Calculated properties

HfZrN2 (space group P4/mmm) by PET-OMat-S (machine-learned potential) (remark: without LO-TO splitting) → top zone-centre optical mode 487 cm-1
Ni3AsO4F3 (space group R3) by PBE+U → magnetic moment 0.00 μB/atom
Ta2Nb4AsP5 (space group Imm2) by DFT (r2SCAN) → computed electronic band gap 0.00 eV
RbCd4VO7 (rubidium cadmium vanadium oxide) (space group P63mc) by DFT (r2SCAN) → magnetic moment 0.00 μB/atom
Pb2CGe (space group Cm) by SevenNet-l3i5 (machine-learned potential) → frequency of the lowest Γ-point optical mode (negative values denote imaginary frequencies) 33.06 cm-1
InAs (indium arsenide), uniaxial ε_[111] = +2%, ε_⊥ = 0 by DFT-PBEsol (remark: without LO-TO splitting) → top zone-centre optical mode 204 cm-1; vs measured: unstrained InAs (zinc blende, F-43m): highest zone-centre phonon 218.7 cm⁻¹ (300 K, micro-Raman backscattering)
double perovskite Sr2MgWO6 (space group I4/m), uniaxial ε_[001] = +1%, ε_⊥ = 0 by DFT-PBE (remark: doubtful) → electron effective mass m* 1.28 m₀
Pt2Ni3Ge2Si3 (space group P3m1) by DFT-PBEsol → volume 15.0 Å^3/atom
CsCl-type LaZn by DFT-PBE → mass per unit volume 6.357 g/cm³, mean nearest-neighbor separation 3.260 angstrom, unit cell dimension a 3.765 angstrom, mean distance d_avg of the 8 nearest atoms from the Zn site 3.260 angstrom; vs measured: a = 3.76 Å (B2)
DyAlO3 (dysprosium aluminum oxide) (space group R-3c) by r2SCAN+rVV10 → highest spin moment of any atom 4.841 μB; vs measured: DyAlO3 (orthorhombic perovskite, Pnma): ordered moment 9.2 μB (for Dy)
ordered PbZr0.5Ti0.5O3 (space group P4/mmm) by AM05 → computed lowest direct bandgap 1.671 eV
ScTaO4 (scandium tantalum oxide) (space group I-4m2) by AM05 → m_h* (harmonic average over directions) 1.768 m₀